Task: estimate the r2SCAN result for Hf₄AlSi (P4/mcc, #124).
Answer: cell volume per atom 19 Å³/atom

Q: What does r2SCAN give for FeSiB (C2/m, #12)?
A: The cell volume per atom is 10 Å³/atom.

Q: What does r2SCAN give for Sc₃Bi₂P (P-3m1, #164)?
A: The cell volume per atom is 24 Å³/atom.

Q: What does HSE06 give for Zn₂AuBS₄ (I-42m, #121)?
A: The cell volume per atom is 18 Å³/atom.

Task: estimate the r2SCAN+rVV10 result for Te₅O₄F₂₂ (I4₁/a, #88).
Answer: cell volume per atom 14 Å³/atom
In experiments on it, the volume is 15.81 Å³/atom (diffraction).

Q: What does HSE06 give for BaNpO₄ (Pbcm, #57)?
A: The cell volume per atom is 16 Å³/atom.

Q: What does r2SCAN+U give for Ba₂Fe₆O₁₁ (Pnnm, #58)?
A: The cell volume per atom is 14 Å³/atom.
In the lab, it shows a volume of 13.97 Å³/atom (diffraction).

Q: What does r2SCAN give for Na₂NiO₃ (C2/m, #12)?
A: The cell volume per atom is 10 Å³/atom.

Q: What does r2SCAN+rVV10 give for TaTeS (P2₁/m, #11)?
A: The cell volume per atom is 23 Å³/atom.

Q: What does r2SCAN+D4 give for Bi4GeSe7 (P-3m1)?
A: The cell volume per atom is 28 Å³/atom.

Task: estimate the BEEF-vdW result for cubic Laves phase GdNi₂.
Answer: cell volume per atom 16 Å³/atom

Task: estimate the r2SCAN result for Gd₂O₂(SeO₄) (I-42m, #121).
Answer: cell volume per atom 14 Å³/atom

Q: What does r2SCAN+rVV10 give for Ti₁₁O₁₈ (P1, #1)?
A: The cell volume per atom is 10 Å³/atom.

Task: estimate the r2SCAN result for Ca₁₁Al₁₄O₃₂ (C2, #5).
Answer: cell volume per atom 15 Å³/atom

Q: What does r2SCAN give for CsBa2Ta3O10 (P4/mmm)?
A: The cell volume per atom is 16 Å³/atom.

Task: estimate the HSE06 result for Ca2SnO4 (Fd-3m).
Answer: cell volume per atom 14 Å³/atom
As measured, Ca2SnO4 (Pbam) has a volume of 13.02 Å³/atom (diffraction).

Task: estimate the r2SCAN result for Sr3Ga2O6 (R-3m).
Answer: cell volume per atom 16 Å³/atom

Task: estimate the r2SCAN+rVV10 result for La2Te2S (Cmc21).
Answer: cell volume per atom 33 Å³/atom

Q: What does r2SCAN give for Ni₄Ru₃ (I4/mmm, #139)?
A: The cell volume per atom is 12 Å³/atom.

Task: estimate the r2SCAN+rVV10 result for Sc₃Se₂S (Immm, #71).
Answer: cell volume per atom 19 Å³/atom

Q: What does r2SCAN give for Zr₈Ga₄CN₃ (P-3m1, #164)?
A: The cell volume per atom is 16 Å³/atom.

Q: What does OFR2 give for Fe₂Co₃ (I4/mmm, #139)?
A: The cell volume per atom is 11 Å³/atom.

Q: What does r2SCAN give for La8Ga2Ti2O19 (P-1)?
A: The cell volume per atom is 16 Å³/atom.

Q: What does HSE06 give for LiBa₄CuO₄(CO₃)₂ (I-42m, #121)?
A: The cell volume per atom is 14 Å³/atom.

Task: estimate the r2SCAN result for ZrTi₄N₆ (Cmcm, #63).
Answer: cell volume per atom 10 Å³/atom

Q: What does r2SCAN+rVV10 give for ScSbO₃ (R3m, #160)?
A: The cell volume per atom is 15 Å³/atom.

Q: What does r2SCAN give for ZrRh₃Ge₂ (P6₃/mmc, #194)?
A: The cell volume per atom is 15 Å³/atom.

Q: What does PBEsol give for Mo2AlC MAX phase (P63/mmc)?
A: The cell volume per atom is 13 Å³/atom.

Q: What does r2SCAN give for La₂Pt₃Si (Pmm2, #25)?
A: The cell volume per atom is 22 Å³/atom.

Task: estimate the r2SCAN+rVV10 result for SrAg2SiSe4 (I222).
Answer: cell volume per atom 25 Å³/atom

Q: What does r2SCAN give for AlTaO₄ (P2/c, #13)?
A: The cell volume per atom is 10 Å³/atom.
When AlTaO4 (C2/m) is measured, the volume is 11.73 Å³/atom (diffraction).

Q: What does r2SCAN+rVV10 give for Rb₂Zr₃Te₆ (C2/m, #12)?
A: The cell volume per atom is 35 Å³/atom.